Calculated properties

At the MACE-MPA-0 (machine-learned potential) level, Ge2BiSb3Se8 in No. 21 shows a volume per atom of 27.1 Å³ per atom.

According to GFN1-xTB (tight binding), Si2GeSn in No. 156 (+1% [0001] uniaxial strain) has a volume per atom of 25.0 Å³ per atom.

At the CHGNet 0.3.0 (machine-learned potential) level, hcp Ni shows a volume per atom of 10.7 Å³ per atom. In the lab, Ni (Fm-3m) shows a volume of 10.94 Å³/atom (diffraction).

According to DFT-PBEsol, gamma′-Ni3Al (+0.8% [001] uniaxial strain) has a volume per atom of 10.9 Å³ per atom.

At the vdW-DF level, SrTi2SnS6 in No. 123 (at 2 gigapascals) shows a volume per atom of 22.0 Å³ per atom.

According to MACE-MPA-0 (machine-learned potential), Cu2SSe in No. 160 has a volume per atom of 19.5 Å³ per atom.

According to DFT-r2SCAN, BaSrHf2O6 in No. 38 has a volume per atom of 14.3 Å³ per atom.

According to DFT-PBEsol, TiS in Fm-3m has a volume per atom of 14.7 Å³ per atom. Experimentally, TiS (R-3m) has a volume of 14.86 Å³/atom (diffraction).

At the PET-OMAD-S (machine-learned potential) level, ZrTiSi2 in No. 26 (-0.5% [001] uniaxial strain) shows a volume per atom of 16.0 Å³ per atom.

According to DFT-r2SCAN, Ti4CoAlN2 in No. 187 has a volume per atom of 12.3 Å³ per atom.

At the DFT (LDA) level, TiZrC2 in No. 186 shows a volume per atom of 13.7 Å³ per atom.

At the CHGNet 0.3.0 (machine-learned potential) level, Sr2TiMoO6 in No. 87 (-4.5% [100] uniaxial strain) shows a volume per atom of 12.6 Å³ per atom.

At the MACE-MPA-0 (machine-learned potential) level, rock-salt BaS in No. 225 (at 1 gigapascals) shows a volume per atom of 33.0 Å³ per atom. Experiment gives BaS (Fm-3m) at ambient pressure a volume of 32.58 Å³/atom (diffraction).

At the DFT-PBE level, GeO2 in R32 shows a volume per atom of 19.4 Å³ per atom. When GeO2 (P42/mnm) is measured, the volume is 9.20 Å³/atom (diffraction).

According to DFT-PBEsol, Sc2AlN3 in No. 146 has a volume per atom of 12.2 Å³ per atom.

According to DFT-r2SCAN, Mo6InS8 in No. 148 has a volume per atom of 18.6 Å³ per atom.

At the PBE+D3(BJ) level, HfPtCl6 in No. 149 (at 3 gigapascals) shows a volume per atom of 21.1 Å³ per atom.

According to PET-MAD-S 1.6 (machine-learned potential), SnGe in No. 166 (+0.75% [11-20] uniaxial strain) has a volume per atom of 29.1 Å³ per atom.

At the DFT-r2SCAN level, ScBN2 in No. 156 shows a volume per atom of 10.3 Å³ per atom.

According to PBE+U, Mn7Co5O16 in No. 5 has a volume per atom of 10.7 Å³ per atom.

According to CHGNet 0.3.0 (machine-learned potential), Pt2Si in No. 139 (+3.6% [100] uniaxial strain) has a volume per atom of 15.9 Å³ per atom. In the lab, unstrained Pt2Si (I4/mmm) shows a volume of 15.49 Å³/atom (diffraction).

At the DFT-PBE level, PtPdNi2Ge4 in Pm shows a volume per atom of 15.3 Å³ per atom.

At the PET-OMat-S (machine-learned potential) level, ScNbCo2Sb2 in No. 160 shows a volume per atom of 18.2 Å³ per atom.

At the DFT-r2SCAN level, NbN in No. 109 shows a volume per atom of 11.1 Å³ per atom. When NbN (Fm-3m) is measured, the volume is 10.50 Å³/atom (diffraction).